DFT results

GaCoDy$_{3}$S$_{7}$ (P6$_{3}$) | GGA-PBE | cell volume per atom 20 Å^3/atom
ZnS (Fm$\bar{3}$m), at a pressure of 12 GPa | GGA-PBEsol | cell volume per atom 14 Å^3/atom [measured: ZnS (8-layer polytype, P63mc) at ambient pressure: volume 19.71 Å³/atom (diffraction)]
Ga8Te3Se3S2 (Cm), +1.5% uniaxial strain along [010] | PBE+D3(BJ) | cell volume per atom 26 Å^3/atom
HfGeSi$_{2}$O$_{8}$ (Pm) | GGA-PBEsol | cell volume per atom 9 Å^3/atom
AlGa$_{2}$InP$_{4}$ (Pm), (010)-plane biaxial strain: +1% | GGA-PBEsol | cell volume per atom 22 Å^3/atom
PdFe (R$\bar{3}$m) | GGA-PBEsol | cell volume per atom 13 Å^3/atom
Al$_{2}$Sc$_{3}$N$_{5}$ (C2/m), +0.75% uniaxial deformation along [100] | GGA-PBEsol | cell volume per atom 10 Å^3/atom
PbAu$_{2}$Ca$_{2}$ (P4/mbm), -1% uniaxial deformation along [110] | r²SCAN | cell volume per atom 25 Å^3/atom [measured: unstrained PbAu2Ca2 (P4/mbm): volume 24.72 Å³/atom (293 K, diffraction)]
PtCd2 (Fm-3m) | PET-OMat-S (machine-learned potential) | cell volume per atom 23 Å^3/atom
CuRbTe (P4/nmm) | GGA-PBEsol | cell volume per atom 28 Å^3/atom
ZnHgS$_{2}$ (P3m1), (10$\bar{1}$0)-plane biaxial strain: +0.5% | PBE+D3(BJ) | cell volume per atom 23 Å^3/atom
PtSr$_{2}$O$_{2}$S$_{2}$ (Imm2), at a pressure of 3 GPa | GGA-PBE | cell volume per atom 19 Å^3/atom